AgAl in P4/mmm, (110) surface, 10.1 Å film
functional: HSE
computed band gap: 0.00 eV

FeRh4 intermetallic in I4/mmm, #139, (101) facet, film 7.9 angstroms in thickness
functional: HSE
remark: not the ground state
computed band gap: 0.00 eV

Mg2Cd4SeS4Te in Cm, #8
functional: MS0
computed band gap: 1.50 eV

yttrium telluride Y5Te in P4/mmm, #123
functional: LDA
computed band gap: 0.00 eV

ScTeCl in Pmmn, #59
functional: HSE06+D3
computed band gap: 1.19 eV

Au3Cu2 intermetallic in Immm, #71
functional: HSE
computed band gap: 0.00 eV

Cs3TaS2Se2 in Fmm2, #42
functional: HSE
computed band gap: 3.41 eV

ordered AgInS0.5Te0.5Se in C2, #5
functional: HSE
computed band gap: 1.05 eV

ordered W0.75Mo0.25STe in Cm, #8
functional: HSE
computed band gap: 1.44 eV

LaAuSTe in R-3m, #166, two-dimensional structure, 2 monolayers
functional: HSE12s
remark: doubtful
computed band gap: 0.39 eV

aluminum sulfide Al2S3 in Cm, #8
functional: rev-vdW-DF2
computed band gap: 2.07 eV
experiment: Al2S3 (wurtzite): band gap 4.1 eV (298 K)

La2AsSb in P4/mmm, (110) surface, 9.4 Å film
functional: HSE
computed band gap: 0.00 eV

gallium aluminum arsenide GaAl2As3 in Cmc2_1, #36
functional: HSEsol
computed band gap: 1.94 eV

Zr4NS in I4_1md, #109, (110) facet, film 8.4 angstroms in thickness
functional: HSE
computed band gap: 0.00 eV

1T-PdSe2 in P-3m1, sheet, 4 layers
functional: LDA+SOC
computed band gap: 0.00 eV
experiment: PdSe2 (puckered pentagonal layered, Pbca): optical gap 0.9 eV (few layers, film, 5 layers, 300 K, optical absorption)

CdHg3ZnTe5 in R3m
functional: PBEsol+D3(BJ)
computed band gap: 0.00 eV